cubic ordered Al0.75Ga0.25N [Pm-3m, No. 221], neutral Ga antisite on the Al site, 32-atom cell; HSE06@PBE; calculated widest gap near the Fermi level: 3.089 eV; calculated gap between filled and empty levels: 3.089 eV [experimental value: Al0.75Ga0.25N (alloy, wurtzite, P63mc): band gap = 5.25 eV (film, 300 K, deep-UV photoluminescence)]
orthorhombic Li2SiO3 [Cmc2_1, No. 36], neutral Li antisite on the Si site, 48-atom cell; PBEsol+D3; net spin moment of the cell: 3 μB; largest spin moment on one atom: 1.063 μB
hexagonal NaNbSeS [P-6m2, No. 187], (11-20) surface, 6.8 Å film; DFT-PBE (remark: doubtful: it includes the strain energy of another functional's geometry); surface energy: 1.14 J/m2
4H-SnS2 [P63mc], sheet, 1 layer; DFT (LDA); electron affinity: 5.49 eV [experimental value: SnS2 (P-3m1): electron affinity = 4.16 eV (single crystal, 300 K, slight surface contamination, possible band bending, XPS and IPES)]
trigonal AlBNSb [P3m1, No. 156], (11-20) surface, 3.4 Å film; DFT-r2SCAN; electron affinity: 3.01 eV
trigonal Ni2In3 [P-3m1, No. 164]; DFT-PBEsol; lattice constant a: 4.351 Å; lattice constant c: 5.287 Å; density: 8.847 g/cm³; mean distance to the nearest neighbour: 2.618 Å; shortest distance between two atoms: 2.617 Å [experimental value: a = 4.39, c = 5.3 Å (δ', D5_13)]
rhombohedral MgZnSSe [R3m, No. 160], (11-20) surface, 6.0 Å film; HSE06@PBE; ionization potential: 6.66 eV
rhombohedral ordered Cd0.5Zn0.5S [R3m, No. 160], (11-20) surface, 5.9 Å film; DFT-PBEsol; calculated band gap: 2.03 eV
rhombohedral GeTe, (11-20) surface, 4.2 Å film; HSE06@PBE; calculated smallest direct gap: 1.152 eV
AlCu, slab cut parallel to the (10-10) plane, about 7 Å thick ({211} on the underlying cubic axes), with Ru for the outermost Cu; DFT-PBEsol; work function: 4.26 eV
rhombohedral InGaO3 [R-3, No. 148], neutral native O interstitial, 40-atom cell; DFT-PBEsol; largest shift of a host atom: 0.880 Å
ZnSnBr6 [R3]; PBE+D3; electron effective mass: 0.55 m_e
monoclinic ordered Ta0.75Nb0.25N [C2, No. 5]; PET-OMAD-S (machine-learned potential); bulk modulus: 309 GPa
orthorhombic AuCuSb [Pmm2, No. 25], (010) surface, 10.5 Å film; r²SCAN+SOC (remark: doubtful: it includes the strain energy of another functional's geometry); surface energy: 0.60 J/m2
rhombohedral BN, freestanding sheet, 4 layers; rVV10; hole mass (harmonic mean over directions): 1.042 m_e
monoclinic ordered Ge0.75Si0.25O2 [P2/m, No. 10], neutral Ge vacancy (site 1 of 2), 48-atom cell; DFT (LDA) (remark: doubtful: the moment doesn't fit the electron count, so bands are partly filled on this k-mesh); net spin moment of the cell: 2.931 μB; largest spin moment on one atom: 0.347 μB
tetragonal SiO2 [I-4, No. 82], (110) surface, 6.3 Å film; HSE06@PBE; ionization potential: 9.54 eV [experimental value: SiO2 (amorphous): ionisation energy = 9.4 eV]
orthorhombic CrAlO2Cl2 [Pmm2, No. 25], freestanding sheet, 1 layer; DFT-PBE; magnetic moment: 0.50 μB/atom
zincblende Si0.5Ge0.5, neutral Ge vacancy, 54-atom cell, Ge-rich; DFT-r2SCAN (remark: doubtful); formation energy: 3.43 eV
Nb2AlC MAX phase [P63/mmc]; DFT-PBEsol; density of states within about 0.4 eV of the Fermi level: 0.384 states/eV per atom
LiZnP [F-43m]; DFT-r2SCAN; shear modulus (Hill average): 56.83 GPa; Young's modulus (Hill average): 133.7 GPa; elastic constant C11: 137.8 GPa; elastic constant C12: 34.29 GPa; elastic constant C44: 60.50 GPa; Poisson's ratio (Hill average): 0.176
ZrTaSnSe4S2, freestanding sheet; DFT-PBE; work function: 5.45 eV
orthorhombic Al2ZrO5 [Cmcm, No. 63]; rigid-ion Morse (force field); shear modulus (Hill average): 76.13 GPa; Young's modulus (Hill average): 202.7 GPa; highest zone-centre vibration of the computed cell: 1025 cm⁻¹; Poisson's ratio (Hill average): 0.331; longitudinal speed of sound in a polycrystal: 8.509 km/s; transverse speed of sound in a polycrystal: 4.274 km/s
NbWMo [P3m1], (11-20) surface, 11.2 Å film; DFT-r2SCAN (remark: doubtful: it includes the strain energy of another functional's geometry); surface energy: 2.94 J/m2
trigonal ordered AlSe0.75S0.25 [P3m1, No. 156]; PBE+D3(BJ); lattice constant a: 3.684 Å; lattice constant c: 16.18 Å
orthorhombic CdZnSnO4 [Pmma, No. 51], neutral Sn vacancy, 28-atom cell; DFT-PBEsol; mean outward shift of the defect site's first shell of neighbours: 0.370 Å; largest shift of a host atom: 0.484 Å
cubic NbC, (001) surface, 13.4 Å film; DFT-r2SCAN; work function: 3.66 eV [experimental value: NbC (Fm-3m): work function = 3.8 eV]
Ga4TeSe3 [P2/m], sheet, 1 layer; PBE+D3(BJ); formation energy: -0.43 eV/atom
monoclinic Be2Zn6S6TeSe [Pm, No. 6]; MS2 (remark: doubtful: it includes the strain energy of another functional's geometry); energy of mixing from BeZn3S3Se and BeZn3S3Te in the R3m structure: 2.735 meV/atom
CaCd2Sb2 [C2/m]; DFT-HSE06; calculated band gap: 0.76 eV
Ga6PN5 [P31m]; DFT-PBE; volume: 13.0 Å³/atom
trigonal LaYO3 [P-3m1, No. 164], (11-20) surface, 5.7 Å film; DFT-PBE; ionization potential: 3.56 eV